- CSe2 [P42/mnm], at 4 GPa, started as P41212: HSE06 (remark: doubtful: it includes the strain energy of another functional's geometry) enthalpy relative to the P42/mnm structure -0.84 meV/atom
- Ge5N8Sn [F-43m], using the SnSi5N8 cell parameters: HSE06 mean electron effective mass 0.38 electron masses
- AlB2-type magnesium diboride [P6/mmm]: PBEsol density of states within about 0.2 eV of the Fermi level 0.232 states/eV per atom, mean Fermi velocity 8.500 10⁵ m/s, shear modulus (Hill average) 125.3 GPa, Young's modulus (Hill average) 294.5 GPa, elastic constant C11 436.5 GPa, elastic constant C12 63.30 GPa [observed: shear modulus 115.6 GPa (polycrystal, 295 K, resonant ultrasound spectroscopy), Young's modulus 272.5 GPa (ceramic, resonant ultrasound spectroscopy)]
- AlAs7Ga2In4 [C2], under biaxial strain of -1.6% in the (001) plane: MACE-MPA-0 (machine-learned potential) energy relative to the unstrained cell 3.729 meV/atom, mean in-plane stress, positive in tension -1.397 GPa
- Cu2Se4Sr [I4_1/a], under biaxial strain of +2.4% in the (001) plane: optPBE-vdW energy relative to the unstrained cell 3.895 meV/atom, mean in-plane stress, positive in tension 0.844 GPa
- CuMgRbTe2 [I-4m2]: HSE06 lattice constant a 4.436 Å, lattice constant c 15.49 Å, density 4.668 g/cm³, mean distance to the nearest neighbour 2.978 Å, shortest distance from Mg to its first shell of neighbours 2.761 Å, longest distance from Mg to its first shell of neighbours 3.137 Å
- alpha-boron, +2.4% biaxial strain parallel to (11-20), zero out-of-plane strain: GLLB-SC hole mass (harmonic mean over directions) 0.290 m_e [observed: unstrained B (β-rhombohedral, R-3m): hole mass 1.8 m_e]
- CdMgSe4Zn2 [I-42m]: r²SCAN (remark: without LO-TO splitting) highest zone-center phonon frequency 305 cm⁻¹
- Pb2HfTiO6 [Fm-3m]: HSE06 mean electron effective mass 0.28 electron masses
- As7In8Sb [R3]: SevenNet-0 (machine-learned potential) bulk modulus 45 GPa
- BiTe (bismuth monotelluride) [Fm-3m]: OFR2 formation energy -0.07 eV per atom [observed: BiTe (P-3m1): formation enthalpy -34 kJ/mol, or -0.1762 eV/atom (298 K, EMF of concentration cells)]
- Ag3Ba2Sn4Zn [P-4m2]: PBEsol formation energy -0.44 eV per atom